Calculated properties

At the r²SCAN level, Ti2NiSi2 [P4/mbm] shows a G of 111 GPa and a Young's modulus E of 274 GPa.
According to HSE06, orthorhombic SrZnO₂ [Pnma] has a theoretical bandgap energy of 3.9 eV. In experiments on SrZnO2 (Pnma), the band gap is 3.95 eV (nanostructure, optical absorption edge).
At the r²SCAN level, rhombohedral V₃Mo₃Ge₂ [R32] shows a density of 8.64 g/cm3, an E_compound − E_competing phases of -55 meV/atom, an energy of cohesion of 5.19 eV per atom and a total DOS at the Fermi energy of 0.39 per eV per atom.
At the r²SCAN level, zircon-type SmAsO₄ (remark: 4f moments left out) shows a magnetization M of 0.0 μ_B/atom.